Mg2Zn4S3Te3 (Cm), (010) surface, 6.2 Å film by HSE06@PBE → IP 6.4 eV
tin platinum sulfide (SnPtS4) (C2/m) by LDA (VWN) → hole effective mass (harmonic mean over directions) 0.506 m₀
indium aluminum arsenide (InAl5As6) (P1), neutral Li_i defect, 24-atom cell, from the pure elements by PBE (remark: doubtful: it includes the strain energy of another functional's geometry) → ΔEf 0.5 eV
GeO2 (P4_32_12), neutral V_O defect, 24-atom cell by HSE06@PBE → calculated widest band gap in the vicinity of the Fermi level 4.773 eV, calculated E_LUMO − E_HOMO 4.773 eV; vs lab value: undoped GeO2 (rutile, P42/mnm): band gap = 4.68 eV (10 K, optical absorption)
orthorhombic MnCoSi (Pnma), (100) surface, 8.6 Å film by PBE → mean nearest-neighbor separation 2.313 Å, geometric slab thickness excluding atomic radii 7.867 Å, shortest interatomic distance d_min 2.194 Å
cesium indium bismuth bromide (Cs2InBiBr6) (Fm-3m) by PBE → volumetric mass density 4.141 g cm⁻³, mean nearest-neighbor separation 3.179 Å, a-axis length 11.97 Å, mean interatomic distance between bromine and its 2 nearest neighbouring atoms 2.992 Å
tungsten molybdenum oxide (WMoO6) (Pm), freestanding sheet, 1 layer by rVV10 → hole effective mass (harmonic mean over directions) 1.220 m₀
magnesium hafnium oxide (MgHf2O5) (Cmcm), (010) surface, 10.4 Å film by PW91 (remark: doubtful: it includes the strain energy of another functional's geometry) → surface energy σ 1.9 J/m2
PtNiAl3 intermetallic (P3m1), (11-20) surface, 6.2 Å film by PBE → N(E) within ~0.2 eV of EF 0.400 states/eV per atom
TiHfCN (R3m), (11-20) surface, 4.7 Å film by MACE-MPA-0 (machine-learned potential) → surface energy σ 3.1 J/m2
TiNi2AuZn2 (P4mm) by PET-OMat-S (machine-learned potential) → mean atomic volume 14 Å3/atom
WTeSe (C2/m) by rev-vdW-DF2 → hole effective mass (harmonic mean over directions) 1.065 m₀
bismuth selenide (Bi2Se3) (Pnma), (100) surface, 11.7 Å film by PBE → IP 5.3 eV
InAlSb2 (P3m1), (11-20) surface, 6.7 Å film by HSE06@PBE → electron affinity (EA) 4.3 eV
P2TaNbO8 (Immm) by PBEsol → ΔHf -2.1 eV/atom
Ga2SeS (P6_3mc), freestanding sheet, 1 layer by LDA (remark: doubtful) → electron affinity (EA) 3.7 eV